Task: estimate the HSE06@PBE result for ilmenite-type LiAsO3 (R-3).
Answer: calculated minimum direct energy gap 5.762 eV

Task: estimate the PBE0@PBE result for Bi5SbTe9 (Cm, #8).
Answer: calculated minimum direct energy gap 1.205 eV

Experiment gives GeP (C2/m) a band gap of 0.9 eV.
Q: What does r2SCAN+rVV10 give for GeP (C2/m)?
A: The calculated minimum direct energy gap is 0.557 eV.

Q: What does HSE06@PBE give for a 2D slab of In3GaSe3S (Cm, #8) (1L)?
A: The calculated minimum direct energy gap is 2.368 eV.

In the lab, HgS (P3221) shows a band gap of 2.0 eV (red form).
Q: What does hybrid DFT (HSE06) give for cinnabar (HgS) (P3221)?
A: The calculated minimum direct energy gap is 1.923 eV.

Q: What does rev-vdW-DF2 give for a 2D slab of BaSnPCl (R3m, #160) (1L)?
A: The calculated minimum direct energy gap is 1.223 eV.

Q: What does HSE06@PBE give for a (100)-oriented surface of LaSi2NbO8 (I-4m2, #119) (slab thickness = 10.4 Å)?
A: The calculated minimum direct energy gap is 4.346 eV.

Experimentally, bulk GeO2 (hexagonal, quartz type, P3121) has a band gap of 6.6 eV.
Task: estimate the DFT (PBE) result for a (0001)-oriented surface of quartz-type GeO2 (slab thickness = 7.6 Å).
Answer: calculated minimum direct energy gap 2.809 eV

Measurements on SiO2 (P42/mnm) find an optical gap of 8.75 eV (single crystal, 290 K, optical absorption threshold).
Q: What does HSEsol give for orthorhombic tridymite (SiO2) (C2221, #20)?
A: The calculated minimum direct energy gap is 7.328 eV.

Task: estimate the HSE06@PBE result for a 2D slab of GaAsP2Se6 (R3, #146) (1L).
Answer: calculated minimum direct energy gap 1.815 eV

As measured, ZnS (sphalerite, F-43m) has a band gap of 3.8 eV (p-type).
Q: What does hybrid DFT (HSE06) give for a (11-20)-oriented surface of 9R-ZnS (R3m, #160) (slab thickness = 7.6 Å)?
A: The calculated minimum direct energy gap is 3.919 eV.

When bulk Ta2O5 (Amm2) is measured, the band gap is 4.0 eV (powder, diffuse reflectance).
Q: What does HSE06@PBE give for the (100) surface of Ta2O5 (Cmmm) (3.9 Å film)?
A: The calculated minimum direct energy gap is 4.882 eV.

Task: estimate the DFT (PBEsol) result for a (11-20)-oriented surface of Pb3CdTe4 (R-3m, #166) (slab thickness = 11.2 Å).
Answer: calculated minimum direct energy gap 0.686 eV

Q: What does DFT (PBE) give for a (010)-oriented surface of CuGaAsCl (Cc, #9) (slab thickness = 3.9 Å)?
A: The calculated minimum direct energy gap is 2.209 eV.

Task: estimate the DFT (r2SCAN) result for a 2D slab of β-HfNI (3-layer).
Answer: calculated minimum direct energy gap 2.508 eV

Q: What does DFT (PBEsol) give for Sn2S3Se (Imm2, #44)?
A: The calculated minimum direct energy gap is 0.599 eV.